Simulation summary

AlB₂AsPSb in Cm by HSE06 hybrid DFT => mean nearest-neighbour (NN) separation for phosphorus 2.040 Å, mean nearest-neighbour (NN) separation for arsenic 2.147 Å
CuAsSe in P-3m1 by HSE06 hybrid DFT => B0 66 GPa
Ti₈Mo₂CuNi in I4/mmm by EAM (force field) (remark: without LO-TO splitting) => highest Γ-point phonon frequency 291 cm-1
SnSi₄C in Imm2, under 8 GPa pressure by PET-OMat-S (machine-learned potential) (remark: without LO-TO splitting) => highest Γ-point phonon frequency 587 cm-1
BaSr₂NiSi₂O₈ in P-3m1 by PBEsol+U+SOC (remark: doubtful) => mh* (harmonic average over directions) 2.219 m_0
A15 V₃Sn by HSE06 hybrid DFT => min. optical phonon freq. at Γ (imag. as negative) 92.09 cm-1
Sc₆AlSn in P4/mmm by r2SCAN meta-GGA => lattice parameter along the a axis 4.467 Å, lattice constant c 8.943 Å, D_calc 3.866 g/cm³, mean nearest-neighbour (NN) spacing 3.125 Å
Al₃PAs₂ in Imm2, under 2 GPa pressure by r2SCAN meta-GGA => volume per atom 22 Å3/atom
ordered Ga₀.₂₅Al₀.₇₅N in P-43m, under 5 GPa pressure by r2SCAN meta-GGA => lattice parameter along the a axis 4.367 Å, D_calc 4.120 g/cm³, mean nearest-neighbour (NN) spacing 1.884 Å, smallest first-neighbour distance of nitrogen 1.877 Å, maximum first-shell bond length around nitrogen 1.936 Å, relative change in volume ΔV/V0 -2.260 %
ordered FeSn₀.₅Ge₀.₅ in P4/mmm by DFT-LDA => enthalpy of formation 0.1 eV/atom
cesium hexafluoroosmate(V) (CsOsF₆) in R-3 by r²SCAN+D3(BJ)-ATM => magnetic moment per atom 0.4 Bohr magnetons per atom
MoTiAl₂ in P4/mmm by r2SCAN meta-GGA (remark: doubtful: differences from other cells or methods may come from unequal k-meshes, smearings or other settings; without LO-TO splitting) => highest Γ-point phonon frequency 362 cm-1
In2Ga5P3As4 in R3m by DFT-LDA => theoretical lowest direct band-gap energy E_dir 0.209 eV
magnesium boron nitride (Mg₃BN₃) in P4/mmm, Pmmm initial structure by PET-OMat-S (machine-learned potential) => volume per atom 11 Å3/atom; vs observed: Mg3BN3 (P63/mmc): volume 12.46 Å³/atom (diffraction)
SrCuTeF in P4/nmm, ε = +2.4% along [100], all other strain components zero by r²SCAN+SOC => ΔE vs. the undeformed cell 4.080 meV/atom, axial stress under uniaxial loading (tensile positive) 2.569 GPa
Li₃LaSb₂ in P-3m1, in the unit cell of Li₃LaBi₂ by LC-ωPBE => theoretical energy gap 4.2 eV
HfRuCoGa in F-43m by HSE06 hybrid DFT => min. optical phonon freq. at Γ (imag. as negative) 186.2 cm-1
BaZrAs2 in P63/mmc by r2SCAN meta-GGA => min. optical phonon freq. at Γ (imag. as negative) 58.56 cm-1
InGa₅Sb₆ in P31m by ωB97X => theoretical lowest direct band-gap energy E_dir 4.471 eV
Ti₂Co₃NiAl₆ in I4mm, under 1.5 GPa pressure by HISS => volume per atom 13 Å3/atom
SnSi₆C in P3m1 by HSE06 hybrid DFT => average DOS within approximately ±0.2 eV of the Fermi level 0.127 states/eV per atom
sodium arsenide (Na₃As) in P6₃/mmc by r2SCAN meta-GGA => theoretical lowest direct band-gap energy E_dir 0.685 eV
Zr₃Pd₅AuAl₃ in Imm2 by r2SCAN meta-GGA => enthalpy of formation -0.8 eV/atom
LuScAu₂O₆ in P2/m, ε_biax = +4.5% in the (100) plane by HISS => volume per atom 14 Å3/atom